First-principles data

With r2SCAN (on a learned potential's structures, which DFT didn't relax again where its forces were small, with any size correction from that potential's own relaxations), we obtain for Zr5Al6 [Cmmm, no. 65] (ion: Al, by: vacancy, directions: 1) a migration barrier for Al by vacancies along the easiest path of 0.83 eV.

Calculations on AgIn2AsTe2 [I-4m2, no. 119] with the study of doping limits (r2SCAN, against HSE06's band edges) yield a n-type doping limit below the conduction-band bottom of -0.33 eV, a p-type doping limit above the valence-band top of 0.09 eV and a lower doping limit of -0.33 eV.

With r2SCAN, we obtain for the (211) Ca3InO surface [Pm-3m, no. 221] a work function of 2.82 eV.

Measurements on Li2GeTeO6 (R3) find a band gap of 4.65 eV (powder, diffuse reflectance). Calculations on Li2GeTeO6 [R3, no. 146] with HSE06 yield a calculated least direct gap of 5.62 eV, a calculated band gap with spin-orbit coupling of 5.41 eV, a density of 4.93 g/cm³ and an energy above competing phases of -21 meV/atom.

Calculations on an Al_i center in Hf5O2N5 [C2/m, no. 12] with r2SCAN yield a binding energy of one added Al atom of -4.50 eV, a voltage for one added Al atom of -1.50 V, a volume that one added Al atom takes up of 13.7 Å³ and a change of the cell's net moment with one Al atom added of 0.00 μB.

Calculations on SrTi7Co16Ge8 [Fm-3m, no. 225] with r2SCAN yield a density of 7.99 g/cm³, an energy above competing phases of 120 meV/atom, a cohesive energy of 4.78 eV/atom and a states at Fermi level of 0.23 per eV per atom.

Calculations on Fe8Al3 [R-3m, no. 166] with PBEsol yield a bulk modulus of 176 GPa.

Calculations on Mn2Ti3O8 [P4_332, no. 212] with r2SCAN yield a bulk modulus of 131 GPa.

Calculations on CuTaO3 [C2/m] with r2SCAN0 yield an energy of formation of -2.35 eV/atom.

Calculations on the (111) Cd2Ru2O7 surface [Fd-3m, no. 227] with r2SCAN (remark: may be polar) yield a surface energy of 1.23 J/m2.

With the study of adsorption in HSE06+D4 (starting from r2SCAN+rVV10's structures), we obtain for the (010) TlSbSeS surface [P-1, no. 2] (slab: large) (remark: at this coverage) an adsorption energy of H by HSE06+D4 of 0.96 eV.

With r2SCAN, we obtain for the (111) Sc6Mg2C surface [Fm-3m, no. 225] a work function of 3.88 eV.